Simulation summary

Q: What does r²SCAN-L give for trigonal C5Ge3Ti2 (P3m1)?
A: The formation energy from the elements is 0.1 eV per atom.

Task: estimate the DFT-r2SCAN result for monoclinic GaInO8V2 (C2/m).
Answer: average nearest-neighbor distance around In (CN = 6) 2.173 Å and average nearest-neighbor distance around Ga (CN = 6) 1.985 Å

Q: What does DFT (LDA) give for LuScTa2O8 (C2)?
A: The hole conductivity effective mass (directional harmonic mean) is 2.002 mₑ.

Q: What does DFT-PBEsol give for In4PAsSb2 (Pmm2) (-0.5% biaxial strain in the (001) plane)?
A: The volume is 30 Å3/atom.

Q: What does DFT-HSE06 give for tetragonal CaSr2 (I4/mmm)?
A: The avg. Fermi velocity vF is 3.839 10⁵ m/s.

Task: estimate the DFT-r2SCAN result for monoclinic KSbSe2 (C2/c).
Answer: volume 34 Å3/atom
As measured, KSbSe2 (P-1) has a volume of 30.48 Å³/atom (diffraction).

Q: What does GW (G0W0 from r²SCAN) give for PtO2 (P63mc) (+2% biaxial strain in the (0001) plane, other dimensions held)?
A: The calculated E_gap is 2.5 eV.
Experiment gives PtO2 (P-3m1) a band gap of 1.3 eV (film, optical).

Q: What does G0W0+BSE give for tetragonal AsLa2NbO8 (I-4m2) (under biaxial strain of +1% in the (100) plane) (remark: doubtful)?
A: The binding energy E_bind of the lowest momentum-direct exciton is 1.037 eV, the excitation energy of the lowest-lying bright excitonic state is 6.212 eV and the BSE refractive index at 589 nm is 1.892.

Q: What does DFT-PBEsol give for rhombohedral AgAlMo2Ru4 (R-3m) (uniaxially strained by -1.2% along [0001])?
A: The lowest zone-centre optic mode frequency (negative when imaginary) is 115.0 cm^-1.

Q: What does PET-OMAD-S (machine-learned potential) give for Li2BaTiO4 (I-42m) (-0.75% uniaxial strain along [001])?
A: The volume is 13 Å3/atom.

Q: What does DFT-PBEsol give for cubic Co2Si (Fm-3m) (with the lattice vectors of Ir2Si)?
A: The lowest zone-centre optic mode frequency (negative when imaginary) is 143.9 cm^-1.

Task: estimate the DFT-PBEsol result for monoclinic AsPZn (Cm) (with the lattice vectors of HgAsP).
Answer: average distance from each atom to its closest neighbor 2.631 Å and average distance from the Zn site to its 12 nearest neighbors 3.440 Å